crystal  symmetry  case  method  remark  result  measured
triclinic C₂₀H₁₀N₂  No. 2  under 2 GPa pressure  r²SCAN+D3(BJ)  -  min. optical phonon freq. at Γ (imag. as negative) 53.42 cm⁻¹  -
Bi2Si2O7  C2/m  +0.5% biaxial strain in the (001) plane  GW (G₀W₀@HSE06)  -  calculated band gap 4.13 eV  -
Sn6SiC  P3m1  -  DFT (r2SCAN)  -  electronic density of states near the Fermi level (within about 0.2 eV) 0.237 states/eV per atom  -
Ru2Co3Ni  Pm  at 3 GPa  DFT (r2SCAN)  -  volume 11.7 Å3/atom  -
orthorhombic CoRh₂Se₂S₂  No. 74  -  DFT-PBEsol  -  enthalpy of formation -0.46 eV atom⁻¹  -
rhombohedral Y₂Ru₃Cu  No. 166  -  DFT (r2SCAN)  -  enthalpy of formation -0.30 eV atom⁻¹  -
Hf2S3Se  R3m  -  r²SCAN+D3(BJ)  -  volume 22.8 Å3/atom  -
cubic Cs₂KTiF₆  No. 225  -  PET-OMat-S (machine-learned potential)  -  volume 19.8 Å3/atom  volume 18.93 Å³/atom (diffraction)
cubic Cu₇Cd  No. 225  under 10 GPa pressure  DFT-PBEsol  -  electronic density of states near the Fermi level (within about 0.2 eV) 0.300 states/eV per atom  -
C16H22Br6F2As2Sn  P-1  -  DFT (LDA)  -  calculated band gap 1.50 eV  -
cubic PuPd₃C  No. 221  -  hybrid DFT (HSE06)  doubtful; without LO-TO splitting  highest Γ-point phonon frequency 402 cm⁻¹  -
KMnCl3  Pm-3m  -  hybrid DFT (HSE06)  -  magnetic moment 0.00 μB per atom  -
orthorhombic Au₂CdGeS₄  No. 38  -  DFT-PBEsol  -  electronic density of states near the Fermi level (within about 0.2 eV) 0.338 states/eV per atom  -
trigonal Tm₂O₂S  No. 164  -  DFT (r2SCAN)  -  maximum site-projected spin moment 1.893 μB  -
Cd2SeTe  P3m1  -  DFT-PBEsol  -  volume 31.2 Å3/atom  -
monoclinic C₁₂H₁₂S₄  No. 14  under 8 GPa pressure  DFT (LDA)  doubtful: the cell isn't fully relaxed  CBM effective mass 2.95 m0  -